Simulation summary

compound & symmetry & system & expt. & functional & remark & result \\
\hline
In$_{2}$B$_{3}$N$_{5}$ & I$\bar{4}$m2 & P = 4 GPa & - & PBEsol & - & V/N 9 Å^3/atom \\
lithium trisilicate (Li$_{2}$Si$_{3}$O$_{7}$) & Pbcm & +1.6% strain along the [100] axis, no transverse cell relaxation & - & rigid-ion Morse (force field) & - & strain-induced change in total energy 1.002 meV/atom; σ (uniaxial, tension positive) 1.604 GPa \\
L12 Pt3Ag & Pm-3m & - & - & LDA & - & calculated bandgap energy 0.0 eV \\
Ge3Si3N8 & R3 & -1.5% biaxial strain in the (0001) plane & - & DD-r2SCANH & - & calculated bandgap energy 5.4 eV \\
Cu$_{2}$MnMgN & P4/mmm & - & - & LDA+SOC & not the ground state & calculated bandgap energy 0.0 eV \\
Lu$_{2}$YLa$_{3}$O$_{9}$ & P3m1 & (10$\bar{1}$0) biaxial strain, ε$_{∥}$ = -3%, ε$_{⊥}$ = 0 & - & SevenNet-0 (machine-learned potential) & - & strain-induced change in total energy 22.74 meV/atom; mean in-plane stress (negative in compression) -8.699 GPa \\
NaGaTe₂ & P4̄m2, No. 115 & biaxially strained by -1% in the (001) plane & - & HSE06 & - & calculated minimum direct band gap 1.244 eV; median energy of optical transitions 5.404 eV; strain-induced change in total energy 1.225 meV/atom; mean in-plane stress (negative in compression) -0.528 GPa \\
tantalum disulphide (TaS$_{2}$) & P4$_{2}$/mnm & - & - & HSE06 & - & density of states N(E) averaged over approximately E$_{F}$ ± 0.2 eV 0.405 states/eV per atom \\
MnPbNa$_{2}$P$_{2}$O$_{8}$ & P$\bar{3}$m1 & - & - & PBEsol & - & V/N 12 Å^3/atom \\
MoMnBa$_{2}$O$_{6}$ & Fm$\bar{3}$m & P = 10 GPa & MoMnBa2O6 (cubic rock-salt-ordered double perovskite, Fm-3m) at ambient pressure: ordered moment = 4.04 μB (powder, for Mn, neutron diffraction) & OFR2 & doubtful & density of states N(E) averaged over approximately E$_{F}$ ± 0.2 eV 0.251 states/eV per atom; DOS spin polarization near E$_{F}$ -88.47 %; largest local spin magnetic moment μ$_{spin}$ 1.761 μ_B \\
AlGa & Cmcm & - & - & HSE06 & doubtful: it relaxed to a cell whose proportions differ from the given one's by over 8% & V/N 19 Å^3/atom \\
niobium(IV) carbide (NbC) & P6$_{3}$/mmc & - & NbC (Fm-3m): formation enthalpy = -140.7 kJ/mol (298 K) & PET-MAD-S 1.6 (machine-learned potential) & - & ΔE$_{f}$ -0.7 eV atom⁻¹ \\
CoPd$_{2}$Mn & I4/mmm & - & - & SevenNet-l3i5 (machine-learned potential) & without LO-TO splitting & ω$_{max}$(Γ) 194 cm^-1 \\
SnZrHfSe$_{6}$ & R$\bar{3}$ & - & - & rev-vdW-DF2 & - & density of states N(E) averaged over approximately E$_{F}$ ± 0.4 eV 0.211 states/eV per atom \\
Pd$_{5}$Pt$_{2}$Fe$_{3}$ & P4/mmm & - & - & MN15-L & - & net spin moment 1.2 Bohr magnetons per atom \\
Ag$_{2}$BaGeSe$_{2}$Te$_{2}$ & Fmm2 & - & - & PBEsol & - & density of states N(E) averaged over approximately E$_{F}$ ± 0.2 eV 0.030 states/eV per atom \\
trilithium niobate (Li$_{3}$NbO$_{4}$) & C2/m & - & - & AM05 & - & calculated bandgap energy 2.4 eV \\
Sn$_{2}$Cu$_{4}$Sr & I4/mcm & under biaxial strain of +2.4% in the (001) plane & - & LDA & - & density of states N(E) averaged over approximately E$_{F}$ ± 0.4 eV 0.320 states/eV per atom \\
Sn$_{2}$Ni$_{2}$VY & R3m & - & - & MACE-MPA-0 (machine-learned potential) & without LO-TO splitting & ω$_{max}$(Γ) 244 cm^-1 \\
Ga$_{3}$Co$_{2}$Mn & P4/mmm & - & - & LDA & - & density of states N(E) averaged over approximately E$_{F}$ ± 0.2 eV 0.474 states/eV per atom; DOS spin polarization near E$_{F}$ -7.24 %; largest local spin magnetic moment μ$_{spin}$ 2.035 μ_B \\
Al$_{2}$Sc$_{3}$Y$_{3}$N$_{8}$ & R3m & - & - & PBEsol & - & shear modulus (VRH average) 123.1 GPa; Hill-averaged Young's modulus 306.0 GPa; single-crystal elastic constant C11 361.6 GPa; single-crystal elastic constant C12 127.8 GPa; single-crystal elastic constant C13 97.53 GPa; single-crystal elastic constant C33 414.1 GPa \\
La$_{8}$P$_{2}$Te$_{4}$SeS & C2/m & - & - & optB88-vdW & - & density of states N(E) averaged over approximately E$_{F}$ ± 0.4 eV 0.415 states/eV per atom \\
Al$_{3}$AgP$_{2}$Se$_{2}$ & P$\bar{4}$m2 & - & - & HSE06 & - & ΔE$_{f}$ -0.7 eV atom⁻¹ \\
In$_{9}$AuNi$_{5}$ & P31m & - & - & r2SCAN & - & density of states N(E) averaged over approximately E$_{F}$ ± 0.4 eV 0.285 states/eV per atom \\